First-principles data

- AlPO4 (I-4), -2.25% biaxial strain in the (001) plane: MACE-MPA-0 (machine-learned potential) (remark: without LO-TO splitting) maximum zone-center phonon frequency (no LO-TO splitting) 1073 cm^-1
- Ga2AlN3 (Cm, monoclinic), -4.5% biaxial (100) strain at constant perpendicular cell length: PBE mean NN distance 1.872 Å, minimum first-shell coordination distance d_min of N 1.849 Å, maximum distance from N to its first-shell neighbors 1.931 Å
- YSc2In2N5 (Immm, orthorhombic), +2% biaxial (100) strain at constant perpendicular cell length: PBEsol electron band mass 0.40 mₑ
- Pb2MgSe2Te (P-3m1, trigonal), +0.8% axial strain in the [0001] direction: PBEsol lattice parameter a 4.223 Å, lattice parameter c 10.62 Å, theoretical density 7.330 g/cm^3, mean NN distance 2.963 Å, minimum first-shell coordination distance d_min of Pb 3.066 Å, maximum distance from Pb to its first-shell neighbors 3.171 Å
- Sc3InGa2N6 (Cm, monoclinic): MACE-MPA-0 (machine-learned potential) shear modulus (VRH average) 104.0 GPa, modulus of elasticity (Hill average) 264.8 GPa, polycrystalline Poisson's ratio ν (Hill average) 0.273, polycrystalline longitudinal sound velocity 7.509 km/s, v_t (polycrystal) 4.194 km/s, Debye temperature derived from elastic moduli 623.5 K
- hcp Al (P63/mmc): r2SCAN lattice parameter a 2.821 Å, lattice parameter c 4.632 Å, theoretical density 2.807 g/cm^3, mean NN distance 2.821 Å; vs observed: Al (Fm-3m): density = 2707 kg/m³ (293 K, 99.5% pure)
- Cu4InGa3O8 (P-3m1, trigonal), +1.5% (0001) biaxial strain: PBE strain energy per atom 3.348 meV/atom, mean in-plane normal stress in the tension-positive convention 3.156 GPa
- VPt2Se6 (P-3m1), on the lattice of VSn2Se6: rev-vdW-DF2 mean NN distance 2.547 Å, ⟨d_NN⟩ (Pt site, 6-fold coordination) 2.535 Å
- HfGeO4 (hafnium germanate) (P-4m2, tetragonal): LDA electron band mass 0.26 mₑ
- Ga3AlAs2Sb2 (Pmm2, orthorhombic): r2SCAN calculated energy gap 0.3 eV
- B6O (R-3m), -1.6% uniaxial strain along [1-100]: r2SCAN+rVV10 cell volume per atom 7 Å^3/atom; vs observed: unstrained B6O (R-3m): volume = 7.34 Å³/atom (diffraction)
- GaBNAs (P3m1, trigonal): MACE-MPA-0 (machine-learned potential) E_f -0.2 eV per atom